Calculated properties

Calculations on a P2_1/m titanium trisulfide (10-1)/F-43m gallium phosphide (110) heterostructure with r2SCAN+rVV10 with HSE06 band edges yield a valence offset (film less substrate) of 0.590 eV and a conduction offset (film less substrate) of -0.536 eV.
Calculations on Pbam Bi2Al4O9(001) on I4mm Pb2ZrTiO6(110) [perovskite (100)] with r2SCAN+rVV10 yield a work of separation of 1.01 J/m², a shortest distance across of 2.11 Å and an interface dipole of -0.0631 eV.
Calculations on an yttrium(0001) contact to single-layer zirconium diselenide with r2SCAN+rVV10 (remark: the sheet didn't stay whole) yield a unrelaxed work of separation of 2.29 J/m², a spacing of 2.22 Å, a work function of the contact of 3.36 eV and a change of vacuum level on adding the sheet of 1.64 eV.
With r2SCAN+rVV10 with HSE06 band edges, we obtain for a P4_132 Nb3Al2C(100)/Pbca hafnium oxide (010) stack (remark: this method failed a lab check: a barrier's change between two metals on one substrate) an electron barrier of 1.44 eV and a hole barrier of 4.57 eV.
With HSE06 + SOC, we obtain for a germanium/In0.0625Al0.8125Ga0.125As0.1875P0.8125 heterostructure grown on Ge(110) (remark: this method failed a lab check: barrier for electrons) an electron barrier from the first layer into the second of -0.0428 eV.
Calculations on a tantalum carbide (100) contact to single-layer tin selenide with r2SCAN+rVV10 with HSE06 band edges (remark: the sheet didn't stay whole; this method failed a lab check: a barrier's change between two contacts, against spectra) yield an electron barrier of 0.341 eV and a hole barrier of 1.20 eV.
With r2SCAN+rVV10 with HSE06 band edges, we obtain for a Fddd SrN6(011)/F-43m indium phosphide (110) heterostructure a valence offset (film less substrate) of -2.10 eV and a conduction offset (film less substrate) of 1.43 eV.
Calculations on a bismuth(01-12) contact to single-layer antimonene with r2SCAN+rVV10 yield a unrelaxed work of separation of 0.345 J/m², a spacing of 3.48 Å, a work function of the contact of 4.14 eV and a change of vacuum level on adding the sheet of 0.0382 eV.
Calculations on a Fm-3m lanthanum(100)/F-43m boron nitride (100) stack, coincidence cell 2 with r2SCAN+rVV10 (remark: this method failed a lab check: work of separation) yield a work of separation of 3.71 J/m².
With r2SCAN with HSE06 band edges, we obtain for a lanthanum/InGaAs2(001) stack (remark: this method failed a lab check: a barrier's change between two contacts on one III–V crystal; this method failed a lab check: a barrier's change between two nitrides or other such compounds on Si or Ge) an electron barrier of -0.404 eV and a hole barrier of 0.923 eV.
Calculations on a Pmn2_1 tungsten ditelluride (001)/F-43m cadmium selenide (110) stack with r2SCAN+rVV10 (remark: this method failed a lab check: work of separation) yield a work of separation of 0.231 J/m².
Calculations on a titanium nitride/zinc telluride (110) stack with r2SCAN with HSE06 band edges (remark: this method failed a lab check: a barrier's change between two contacts on one III–V crystal; this method failed a lab check: a barrier's change between two nitrides or other such compounds on Si or Ge) yield an electron barrier of 1.47 eV and a hole barrier of 0.484 eV.
Calculations on a Fddd RuAl2(111)/C2/m arsenic telluride (001) stack, coincidence cell 2 with r2SCAN+rVV10 yield a work of separation of 1.80 J/m², a shortest distance across of 2.44 Å and an interface dipole of 0.0761 eV.
Calculations on a Fm-3m cesium hydride (110)/Pnma lanthanum yttrium oxide (001) heterostructure with r2SCAN+rVV10 with HSE06 band edges yield a valence offset (film less substrate) of 0.496 eV and a conduction offset (film less substrate) of -2.64 eV.
Calculations on Cu(001) on HfSiO4(101) (zircon structure) with r2SCAN+rVV10 with HSE06 band edges yield an electron barrier of 3.51 eV.
Calculations on a P6_3/mmc molybdenum diselenide (0001)/Fm-3m germanium telluride (111) heterostructure with r2SCAN+rVV10 with HSE06 band edges yield a valence offset (film less substrate) of -0.824 eV and a conduction offset (film less substrate) of 0.295 eV.
With r2SCAN+rVV10, we obtain for Pm-3m PrHg(111) on Pbcm PbO(100) a shortest distance across of 2.42 Å and an interface dipole of 0.0859 eV.
Calculations on a Pm-3m SmRh(110)/P2_1 ditellurium pentoxide (001) stack with r2SCAN+rVV10 (remark: this method failed a lab check: work of separation) yield a work of separation of 3.65 J/m².
With r2SCAN+rVV10 with HSE06 band edges, we obtain for a R-3m MgAl2Se4(0001)/P-3m1 GST(0001) heterostructure a valence offset (film less substrate) of -0.687 eV and a conduction offset (film less substrate) of 0.939 eV.
With r2SCAN+rVV10 with HSE06 band edges, we obtain for an I-42d copper gallium telluride (110)/Fm-3m germanium telluride (110) heterostructure a valence offset (film less substrate) of -0.394 eV and a conduction offset (film less substrate) of 0.524 eV.
With r2SCAN+rVV10, we obtain for C2/c Nb2O5(100) on Pcca BiGaO3(010) a work of separation of 0.356 J/m², a shortest distance across of 2.77 Å and an interface dipole of 0.159 eV.
Calculations on the Al-terminated Nb2AlC(0001)/barium(110) interface with r2SCAN+rVV10 yield a work of separation of 1.57 J/m², a work of adhesion (at most twice the metal's surface energy) of 0.798 J/m², a contact angle of 0 degrees and a spacing of 2.73 Å.
Calculations on L21 Co2TaGa with DFT (r2SCAN) yield a volume of 12.9 Å³ per atom. In the lab, it shows a volume of 12.99 Å³/atom (diffraction).
With r2SCAN+rVV10 with HSE06 band edges, we obtain for an Im-3m lithium(110)/R-3m boron subarsenide (10-11) stack (remark: this method failed a lab check: a barrier's change between two metals on one substrate) an electron barrier of 0.792 eV and a hole barrier of 2.60 eV.
Calculations on ThCuAs2 (thorium copper arsenide) [P4/nmm] with DFT (r2SCAN) yield a volume of 20.2 Å³ per atom.
With r2SCAN+rVV10 with HSE06 band edges, we obtain for a C2/c lithium orthotantalate (001)/I-42m Cu2CdSiTe4(001) heterostructure a valence offset (film less substrate) of -3.14 eV and a conduction offset (film less substrate) of 1.88 eV.
Calculations on a Pmmn copper monotelluride (001)/P4/nmm lead fluorobromide (001) stack with r2SCAN+rVV10 with HSE06 band edges (remark: this method failed a lab check: a barrier's change between two metals on one substrate) yield an electron barrier of 0.708 eV and a hole barrier of 2.55 eV.
Calculations on a P6_3/mmc trititanium aluminide (0001)/Cmc2_1 disilicon dinitride oxide (010) stack with r2SCAN+rVV10 with HSE06 band edges (remark: this method failed a lab check: a barrier's change between two metals on one substrate) yield an electron barrier of 3.23 eV and a hole barrier of 3.42 eV.
With r2SCAN+rVV10, we obtain for Pm-3m LiTl(110) on Pnma NiSi(001), fit 2 a work of separation of 1.80 J/m², a shortest distance across of 2.47 Å and a contact potential of -0.956 eV.
Calculations on a Fd-3m yttrium dititanate (100)/Fm-3m strontium oxide (100) heterostructure with r2SCAN+rVV10 with HSE06 band edges yield a valence offset (film less substrate) of -0.673 eV and a conduction offset (film less substrate) of -0.946 eV.
With r2SCAN+rVV10, we obtain for a Pm-3m scandium trialuminide (110)/Cmcm CaTi2O4(001) stack a work of separation of 1.84 J/m², a shortest distance across of 1.80 Å and a contact potential of 0.751 eV.
Calculations on a Cmcm SrSn(111)/I4/mcm potassium azide (100) stack, coincidence cell 2 with r2SCAN+rVV10 with HSE06 band edges (remark: this method failed a lab check: a barrier's change between two metals on one substrate) yield an electron barrier of 1.91 eV and a hole barrier of 3.61 eV.